Sc2GaF9 (P-3m1) (-1.2% uniaxial strain along [0001]) was studied in r²SCAN, where its E(ε) − E(0) equals 0.511 meV/atom and its axial stress under uniaxial loading (tensile positive) equals -0.768 GPa. Hf5Os4Co (P4/mmm, No. 123) (-3% isotropic strain within the (001) plane) was studied in HSE06 (remark: doubtful), where its DOS spin polarization near EF equals 31.51 %. Na2LiSbSe4 (I-4, No. 82) was studied in TASK, where its theoretical Eg (direct) equals 2.424 eV. TiVPd4 (C2/m) was studied in MACE-MPA-0 (machine-learned potential), where its E_form equals -0.44 eV atom⁻¹. C2H6Zn (P2_1/c, No. 14) (at 4 GPa) was studied in HSE06+D3, where its theoretical Eg (direct) equals 5.647 eV. Rb3Cs3Cd6AsP5 (P31m, No. 157) (uniaxial [1-100] strain of -2.25%) was studied in PET-OMAD-S (machine-learned potential), where its atomic volume equals 30.7 Å3/atom. body-centered cubic lead (uniaxial [001] strain of +1%) was studied in LDA, where its atomic volume equals 28.9 Å3/atom. Experiment gives unstrained Pb (Fm-3m) a volume of 30.32 Å³/atom (diffraction). Mo2RhNi (Pmmn, No. 59) was studied in MACE-MPA-0 (machine-learned potential), where its Hill-averaged shear modulus GH equals 87.15 GPa, its polycrystalline Young's modulus (Hill) equals 234.3 GPa, its Poisson's ratio (Voigt–Reuss–Hill average) equals 0.344, its polycrystalline longitudinal elastic wave velocity vl equals 5.926 km s⁻¹, its aggregate shear-wave velocity VS equals 2.889 km s⁻¹ and its ΘD (elastic) equals 400.4 K. Within LDA, HfMn2As2 (I4/mmm, No. 139) (constrained to the HfMn2P2 lattice) is found to have a theoretical band gap of 0.00 eV. C18H14O2S2 (P-1) (at 1 GPa) was studied in r2SCAN+D3(BJ), where its softest optical mode frequency at q = 0 (negative if unstable) equals 59.60 cm-1. Within MS2, K2SrSb2O7 (I4/mmm, No. 139) is found to have an atomic volume of 14.3 Å3/atom. ordered FeAl1.5Ga0.5 (Fd-3m, No. 227) was studied in r²SCAN, where its DOS within ~0.4 eV of EF equals 0.623 states/eV per atom. Within SevenNet-l3i5 (machine-learned potential), CaBi2SnO6 (R3) is found to have a bulk elastic modulus of 79 GPa. Within GGA-PBEsol, cobalt(II) sulfide (P6_3/mmc, No. 194) is found to have a 589 nm reflectivity of 56.85 %, a refractive index n (λ = 589 nm) of 2.927, an extinction coefficient at 589 nm of 3.423, a refractive index n (λ = 193 nm) of 1.772 and an extinction coefficient at 193 nm of 1.258. Zr4CoRh5Sn4 (Pm, No. 6) was studied in GGA-PBEsol, where its DOS spin polarization near EF equals 4.93 % and its largest local magnetic moment (spin contribution) equals 0.678 μ_B. Within MS0, ScTi4In5 (P4/mmm, No. 123) is found to have a net magnetic moment μ of 0.06 μB/atom. Within OFR2, TaIr (Pm-3m, No. 221) is found to have an E_form of -0.27 eV atom⁻¹. TiCo2Sn (P4/mmm) (-0.5% biaxial strain in the (001) plane) was studied in HSE06 (remark: doubtful), where its DOS within ~0.2 eV of EF equals 0.149 states/eV per atom, its DOS spin polarization near EF equals 60.78 % and its largest local magnetic moment (spin contribution) equals 1.526 μ_B. In the lab, unstrained TiCo2Sn (Fm-3m) shows an ordered moment of 1.03 μB (for Co, Moment per Co). Within rSCAN, Rh2AgGe (Fm-3m, No. 225) is found to have a DOS within ~0.2 eV of EF of 0.392 states/eV per atom and a mean Fermi speed of 5.198 10⁵ m/s. Within rev-vdW-DF2, SnS2 (P21/c) is found to have a theoretical band gap of 1.42 eV. Experiment gives SnS2 (P-3m1) a band gap of 2.14 eV (300 K, optical absorption). Within GGA-PBEsol, TiCo8 (I4/mmm, No. 139) (uniaxial [001] strain of -2.4%) is found to have an atomic volume of 10.7 Å3/atom. Within LDA, UNTe (P4/nmm, No. 129) (remark: doubtful: it relaxed to a cell whose proportions differ from the given one's by over 8%) is found to have an atomic volume of 18.2 Å3/atom. When it is measured, the volume is 19.16 Å³/atom (diffraction). Within SCAN, BaHgSn (P6_3/mmc, No. 194) (remark: doubtful) is found to have a DOS within ~0.2 eV of EF of 0.076 states/eV per atom. Within r²SCAN, BaAg2HfSe4 (I222, No. 23) is found to have a hole conductivity effective mass (directional harmonic mean) of 0.364 mₑ, a Hill-averaged shear modulus GH of 11.05 GPa, a polycrystalline Young's modulus (Hill) of 29.80 GPa, a Poisson's ratio (Voigt–Reuss–Hill average) of 0.349 and a polycrystalline longitudinal elastic wave velocity vl of 2.772 km s⁻¹. Within GGA-PBEsol, Fe2Pt3Pd7 (C2/m) is found to have a softest optical mode frequency at q = 0 (negative if unstable) of 68.57 cm-1. Within r²SCAN, ScTiPd (P-62m, No. 189) is found to have an E_form of -0.52 eV atom⁻¹. A sheet of CrS2 was studied in HSE06 (remark: not the ground state; doubtful: this k-mesh is coarse for a metal), where its electron work function equals 6.88 eV. Within r2SCAN+rVV10, C4H16B5NO11 (P1, No. 1) (-1.5% isotropic strain within the (001) plane) (remark: doubtful) is found to have a hole conductivity effective mass (directional harmonic mean) of 7.114 mₑ. Within GGA-PBEsol, Hf2In2C (R-3m, No. 166) is found to have a softest optical mode frequency at q = 0 (negative if unstable) of 52.46 cm-1. Within WC, ordered W0.75Mo0.25O3 (Pmmm, No. 47) is found to have a theoretical band gap of 0.25 eV. RbAuC2 (P4/mmm, No. 123) was studied in HSE06, where its theoretical Eg (direct) equals 3.227 eV, its Hill-averaged shear modulus GH equals 16.35 GPa, its polycrystalline Young's modulus (Hill) equals 42.20 GPa, its second-order elastic constant C11 equals 24.93 GPa, its second-order elastic constant C12 equals 12.14 GPa and its second-order elastic constant C13 equals 0.68 GPa. BaMgAg2Al (F222, No. 22) (ordered, space group F222) was studied in N12 (remark: doubtful: it includes the strain energy of another functional's geometry), where its configurational energy (I-4m2 ordering taken as zero) equals -1.459 meV/atom.